| Crystal | Symmetry | System | Theory | Result | experimental value |
|---|---|---|---|---|---|
| Co4NiPt4Cu | Cm | pressurized to 1.5 GPa | DFT (PBEsol) | longest Ni bond length in the first coordination shell 2.769 Å; volumetric strain -0.614 % | - |
| Cs2KYBr6 | Fm-3m | (001) biaxial strain, ε = +1.2% | hybrid DFT (HSE06) | theoretical bandgap 5.41 eV | - |
| Nb2W2CN2 | Imm2 | - | hybrid DFT (HSE06) | theoretical bandgap 0.00 eV | - |
| NaGaGeSe4 | I-4 | - | MACE-MPA-0 (machine-learned potential) | Hill shear modulus 11.74 GPa; VRH-averaged elastic modulus E 29.78 GPa; elastic modulus C11 43.12 GPa; elastic modulus C12 10.67 GPa; elastic modulus C13 16.82 GPa; elastic modulus C33 23.26 GPa | - |
| ZrGeO4 (zirconium orthogermanate) | P4/nbm | (001) biaxial strain, ε = +2% | GW (G0W0@r²SCAN) | theoretical bandgap 5.11 eV | - |
| C5H6N2O4 | P-1 | pressurized to 3 GPa | HSE06+D3 | theoretical bandgap 4.84 eV | - |
| Sc5P4S | I4/mmm | pressurized to 9 GPa | EV93 | N(E) within ~0.2 eV of EF 0.190 states/eV per atom | - |
| orthorhombic tricopper germanide | - | - | DFT (PBEsol) | N(E) within ~0.4 eV of EF 0.270 states/eV per atom | - |
| MnCo3Pt2Ni2 | P-4m2 | - | PBEsol+DMFT | largest long-lived d-shell local moment in the paramagnetic state 3.667 μB; maximum short-time (τ = 0) d-shell moment 3.814 μB | - |
| Ba2IrO6 | Fm-3m | - | RPA@r²SCAN | E_form -1.66 eV atom⁻¹ | - |
| NiZn2Al | P63/mmc | - | PET-OMat-S (machine-learned potential) | E_form -0.27 eV atom⁻¹ | - |
| C8H6N2S6 | P2_1/c | pressurized to 1 GPa | HSE06+D3(BJ) | cell volume per atom 12.4 Å^3/atom | C8H6N2S6 (P21/c) at ambient pressure: volume 13.60 Å³/atom (150 K, diffraction) |
| Cd2ZnSe2Te | I-4m2 | - | DFT (r2SCAN) | Hill shear modulus 17.20 GPa; VRH-averaged elastic modulus E 46.42 GPa; elastic modulus C11 80.90 GPa; elastic modulus C12 28.89 GPa; elastic modulus C13 44.28 GPa | - |
| VSn3S5Se3 | Cm | - | DFT (r2SCAN) | E_form -0.53 eV atom⁻¹ | - |
| Pt3Ni4 | Immm | magnetic ordering: ferromagnetic | MS-B86bl | N(E) within ~0.4 eV of EF 1.073 states/eV per atom; near-EF spin polarization -52.66 %; max. atomic spin moment ms 0.895 μB | - |
| TiSn3S4Se4 | Pm | - | optB88-vdW | theoretical bandgap 0.00 eV | - |
| RbAs4N3O6 | P6/mmm | - | rev-vdW-DF2 | lowest Γ-point phonon frequency excluding acoustic modes (imaginary reported as negative) 34.46 cm^-1; E_onset (α = 10 μm⁻¹) 3.716 eV; reflectivity at 589 nm 13.14 %; refractive index n (λ = 589 nm) 2.137; extinction coefficient at 589 nm 0.000; refractive index n (λ = 193 nm) 1.844 | - |
| In4GeBi2Te | I-42m | - | DFT (r2SCAN) | cell volume per atom 35.6 Å^3/atom | - |
| CH6F6N3As | R-3m | pressurized to 3 GPa | rVV10 | lowest Γ-point phonon frequency excluding acoustic modes (imaginary reported as negative) 75.41 cm^-1 | - |
| Zn4ScAlO7 | P6_3/mmc | - | MACE-MPA-0 (machine-learned potential) | lowest Γ-point phonon frequency excluding acoustic modes (imaginary reported as negative) 26.15 cm^-1 | - |
| W2CrSe4Te2 | P3m1 | - | evGW0@r²SCAN | theoretical bandgap 0.71 eV | - |
| K2BaTa2O7 | I4/mmm | - | r²SCAN+rVV10 | hole eff. mass (directional harmonic avg.) 1.688 m₀ | - |
| YSiTe3 | P-31m | - | DFT (PBEsol) | effective mass of electrons 0.43 m₀ | - |
| Ba2SrCu3As3 | R32 | - | r²SCAN+D3(BJ)-ATM | N(E) within ~0.4 eV of EF 0.223 states/eV per atom | - |